Computed values

## Al3 H6 K1 O14 S2 [R$\bar{3}$m]
r2SCAN, Reuss's bound, as under hydrostatic pressure results
K$_0$: 56 GPa

## Hf2InC MAX phase [P63/mmc]
r2SCAN meta-GGA results
energy of cohesion: 6.55 eV/atom

## CuAu-type NbIr
optB88-vdW results
elastic stiffness coefficient c$_{33}$: 440 GPa
elastic stiffness coefficient c$_{44}$: 128 GPa
elastic stiffness coefficient c$_{66}$: 46.8 GPa

## CaCuP2O7 [P21/c]
GGA-PBEsol results
mean atomic volume: 11.7 A^3/atom
experiment: volume = 11.77 Å³/atom (diffraction)

## vacancy-ordered double perovskite Cs$_2$TeI$_6$
r2SCAN meta-GGA results
calculated band gap: 1.54 eV
experiment: optical gap = 1.5 eV (powder, 300 K, UV-visible absorption onset)

## Ni1 Pr1 [Cmcm]
PBE+D3 results
formation enthalpy: -0.26 eV/atom
experiment: formation enthalpy = -56.2 kJ/mol (by direct synthesis calorimetry)

## 1T-ZrSe2 [P-3m1]
GGA-PBEsol results
a: 3.729 Å
c lattice constant: 6.139 Å
experiment: a = 3.77, c = 6.16 Å (1T)

## zinc-blende AlP [F-43m]
r2SCANh results
Debye temperature: 572 K
experiment: Debye temperature = 687 K (300 K)